Computed values

Li₈LuScTi₄Te₁₃ (P3m1) by DFT (r2SCAN) -> formation energy -1.09 eV/atom
Rb₃Sb₂I₆Br₃ (P3̄m1) by r2SCAN+rVV10 -> formation energy -1.06 eV/atom
Ta₂MoC₂ (P4mm) by DFT (r2SCAN) -> formation energy -0.45 eV/atom
CoScVS₄ (P4₁22) by r2SCAN+rVV10 -> formation energy -1.35 eV/atom
Sr₂MgAlN₃ (P2₁2₁2₁) by DFT (r2SCAN) -> formation energy -0.89 eV/atom
AuNbSbTe₄ (Cmcm) by r2SCAN+rVV10 -> formation energy -0.22 eV/atom
MgV₃Si₂O₈ (R3̄m) by r2SCAN+U -> formation energy -2.73 eV/atom
InTaO₂ (R3̄) by DFT (r2SCAN) -> formation energy -1.79 eV/atom
SrGa2GeN4 (I-42m) by DFT (r2SCAN) -> formation energy -0.49 eV/atom
SnMoN₂ (Pbca) by r2SCAN+rVV10 -> formation energy -0.34 eV/atom
eringaite (calcium scandium silicate) by DFT (r2SCAN) -> formation energy -3.46 eV/atom
ZrSi₂N₄ (Cc) by DFT (r2SCAN) -> formation energy -1.33 eV/atom
MgPdCu (Amm2) by DFT (r2SCAN) -> formation energy -0.46 eV/atom
K2Na2VMo3O12 (Fmmm) by DFT (r2SCAN) -> formation energy -2.26 eV/atom
TaIr12In3B2 (R3m) by DFT (r2SCAN) -> formation energy -0.31 eV/atom
GaNbMoO₇ (P1̄) by r2SCAN+rVV10 -> formation energy -2.38 eV/atom
tungstia (P6₃) by DFT (r2SCAN) -> formation energy -2.31 eV/atom [measured: WO3 (P21/c): formation enthalpy -842.9 kJ/mol]
ScW₄B (Cmcm) by DFT (r2SCAN) -> formation energy -0.08 eV/atom
Sr3GaO2 (P-6m2) by DFT (r2SCAN) -> formation energy -1.90 eV/atom
Sc₂RuCd (Pm3̄m) by r2SCAN+rVV10 -> formation energy -0.50 eV/atom
SrThN2 (R-3m) by DFT (r2SCAN) -> formation energy -1.53 eV/atom
BeB₂C₂ (Pmc2₁) by DFT (r2SCAN) -> formation energy -0.14 eV/atom
Ba2ScCrN4 (P-1) by DFT (r2SCAN) -> formation energy -1.25 eV/atom
IrP₂O₅ (Cmcm) by r2SCAN+rVV10 -> formation energy -1.47 eV/atom